| crystal | symmetry | functional | computed smallest direct gap [eV] | expt. |
|---|---|---|---|---|
| ordered PbS0.5Se0.5 | #166 | GGA-PBEsol | 0.164 | PbS0.5Se0.5 (alloy, Fm-3m): band gap = 0.33 eV (300 K) |